According to vdW-DF3-opt1, Zr2Ti2PbSb (I4mm) has a volume of 20.7 Å³ per atom.
According to r2SCAN+rVV10, Sr2TeI2 (R-3m) has a volume of 41.9 Å³ per atom.
At the WC level, BaSrAu4 (P6/mmm) shows a volume of 25.6 Å³ per atom.
According to SevenNet-0 (machine-learned potential), TiNi2 (Fd-3m) has a volume of 12.7 Å³ per atom.
At the SevenNet-l3i5+D3(BJ) (machine-learned potential) level, Ca2ZnO2ClBr (I4mm) shows a volume of 17.2 Å³ per atom.
According to HISS+SOC, LaRhGe (P-6m2) has a volume of 22.1 Å³ per atom.
At the r2SCAN level, CdZn3Te4 (R3m) (+1.5% uniaxial strain along [11-20]) shows a volume of 30.4 Å³ per atom.
At the TM level, MoCu (P6_3/mmc) shows a volume of 14.9 Å³ per atom.
According to HSEsol, BaCa4Cd (P4/mmm) (+1.5% biaxial strain in the (001) plane) has a volume of 40.6 Å³ per atom.
According to PET-OMat-S (machine-learned potential), MnCr2Se4 (P-1) (-3% biaxial strain in the (001) plane) (remark: doubtful) has a volume of 19.7 Å³ per atom.
According to B3PW91, PbSiN2 (I-42d) has a volume of 13.6 Å³ per atom.
At the PET-OMat-S (machine-learned potential) level, Ag2ZnSiTe4 (I-42m) shows a volume of 30.9 Å³ per atom.
According to r2SCAN+rVV10, D022 WNi3 has a volume of 11.5 Å³ per atom.
Experiment gives Ba2AlInO5 (P63/mmc) a volume of 15.78 Å³/atom (diffraction). At the PBEsol+D3 level, Ba2AlInO5 (Fmm2) shows a volume of 15.3 Å³ per atom.
According to PBEsol, wurtzite BeS (P63mc) has a volume of 14.2 Å³ per atom.
At the PET-OMAD-S (machine-learned potential) level, BaCu2SnS2Se2 (C2) shows a volume of 24.1 Å³ per atom.
According to PBEsol, K3InP2 (Ibam) has a volume of 30.9 Å³ per atom.
At the PBEsol level, Cd5ZnS4Te2 (Cm) shows a volume of 26.6 Å³ per atom.
At the rev-vdW-DF2 level, Ba2SrS3 (P-3m1) shows a volume of 31.4 Å³ per atom.
At the r2SCAN level, NaLiMg2I6 (Cm) shows a volume of 37.7 Å³ per atom.
According to LDA+U, rubidium orthovanadate (Rb3VO4) (P-43m) has a volume of 20.9 Å³ per atom.
According to PBEsol, Si7C (I-42m) has a volume of 17.0 Å³ per atom.
According to LDA, Al2CS (P-4m2) (at 3 GPa) has a volume of 14.4 Å³ per atom.
At the HSE06 level, Cd4SSe3 (Pm) (-1.6% biaxial strain in the (001) plane) shows a volume of 27.7 Å³ per atom.